First-principles data

According to rev-vdW-DF2, ordered GaTe0.25Se0.75 in No. 8 has an electron effective mass of 0.10 m_e. At the optPBE-vdW level, Ta3VCo2 in No. 42 shows a volume of 15.0 Å³/atom. According to revTPSS, B2 IrAl in Pm-3m has a density of states within about 0.2 eV of the Fermi level of 0.282 states/eV per atom and a mean Fermi velocity of 4.376 10⁵ m/s. According to DFT (r2SCAN), Ta2W3Pb in No. 65 has a density of states within about 0.2 eV of the Fermi level of 0.545 states/eV per atom. According to DFT (PBEsol), YTaN2 in No. 156 (P3m1 configuration, 25% heteroatomic pairs) has a volume of 12.0 Å³/atom. According to DFT (PBEsol), Fe3In4 in No. 12 has a volume of 18.2 Å³/atom. At the MS-PBEl level, Ca2Fe2Ge2N in No. 12 (remark: doubtful: it includes the strain energy of another functional's geometry) shows a formation energy of -0.45 eV/atom. According to MACE-MPA-0 (machine-learned potential), Pb6Se5 in C2/m has a bulk modulus of 28 GPa. At the hybrid DFT (HSE06) level, KLaZr2O6 in No. 123 shows a theoretical smallest direct gap of 4.825 eV. According to B1WC, Sn9Ge3Si8 in C2 has a theoretical band gap of 0.48 eV. According to DFT (r2SCAN), Lu3RuGa2Zn3 in No. 189 has a volume of 18.6 Å³/atom. According to DFT (PBEsol), Ta3MoN2 in P-3m1 (P-3m1 order with 25% unlike pairs) has a density of states within about 0.4 eV of the Fermi level of 0.520 states/eV per atom, a shear modulus (Hill average) of 111.6 GPa, a Young's modulus (Hill average) of 296.4 GPa, a highest zone-centre vibration of the computed cell of 568.7 cm⁻¹, an energy relative to the P3m1 order of 1.253 meV/atom and a Poisson's ratio (Hill average) of 0.327. At the SevenNet-l3i5 (machine-learned potential) level, Ni4Rh in No. 87 shows a shear modulus (Hill average) of 77.70 GPa, a Young's modulus (Hill average) of 210.1 GPa, an elastic constant C11 of 323.2 GPa, an elastic constant C12 of 183.9 GPa, an elastic constant C13 of 205.4 GPa and an elastic constant C33 of 293.0 GPa. At the RPA@r2SCAN level, SiS2 (silicon disulfide) in No. 140 shows a formation energy of -0.86 eV/atom. Measurements on SiS2 (Ibam) find a formation enthalpy of -250.6 kJ/mol (298 K). At the PET-OMat-S (machine-learned potential) level, TiMnFe4 in F-43m shows a volume of 12.4 Å³/atom. According to SevenNet-0+D3(BJ) (machine-learned potential), ordered AlTe0.5Se0.5 in No. 156 has a volume of 27.2 Å³/atom. According to BLYP, Cs2RbScF6 in No. 225 has a formation energy of -3.66 eV/atom. According to MS2, NiAs-type niobium monosulfide in No. 194 (under 2.5 GPa pressure) has a density of states within about 0.2 eV of the Fermi level of 0.663 states/eV per atom and a mean Fermi velocity of 5.454 10⁵ m/s. According to rev-vdW-DF2, Sb2O3 (antimony trioxide) in No. 12 has a formation energy of -1.31 eV/atom. As measured, Sb4O6 (solid I) has a formation enthalpy of -1417.1 kJ/mol (298 K). According to HSE12, Ag8Co in No. 139 (remark: not the ground state) has a magnetic moment of 0.22 μB/atom. At the DFT (PBEsol) level, WGaP in No. 5 (ε_biax = +4.5% in the (001) plane) (remark: doubtful: it relaxed to a cell whose proportions differ from the given one's by over 8%) shows a volume of 14.7 Å³/atom. At the PBEsol+SOC level, Fe7Sn in No. 139 shows a magnetic moment of 2.06 μB/atom. At the TPSS level, Nb2Sn in I4/mmm (remark: doubtful: it includes the strain energy of another functional's geometry) shows a formation energy of -0.21 eV/atom. According to PET-OMat-S (machine-learned potential), Ti2WSi3C6 in No. 156 has a formation energy of -0.01 eV/atom. According to MS2, InSbS2 in C2/m (on the lattice of InSbSe2) has a theoretical smallest direct gap of 0.817 eV. According to PET-OMat-S (machine-learned potential), Eu3Zn6Al3SiGe2 in No. 5 has a formation energy of -0.41 eV/atom. According to DFT (r2SCAN), CaMoO4 (calcium molybdate) in No. 125 has a theoretical band gap of 3.30 eV. In the lab, CaMoO4 (I41/a) shows a band gap of 4.76 eV (single crystal, optical absorption edge). At the vdW-DF-C09 level, CuO2F in No. 20 (ε_biax = -1% in the (001) plane) shows a volume of 10.0 Å³/atom. According to BEEF-vdW, PdPtCu2O4 in No. 10 (uniaxially strained by -3% along [001]) has a density of states within about 0.2 eV of the Fermi level of 0.739 states/eV per atom and a uniaxial stress, positive in tension of -6.741 GPa. At the WC level, RbIn2TiCl6 in No. 146 (ε_biax = +1.5% in the (0001) plane) shows a theoretical band gap of 0.00 eV. At the HSE06+BSE level, K2AuCuTe2 in C2/m shows a binding energy of the lowest direct exciton of 0.684 eV, an energy of the lowest bright exciton of 1.491 eV and an onset of strong absorption (10 per μm) of 1.336 eV. At the mBEEF level, YbCo2Ga2 in I4/mmm (-3% biaxial strain in the (001) plane) (remark: 4f levels left out) shows a theoretical band gap of 0.00 eV.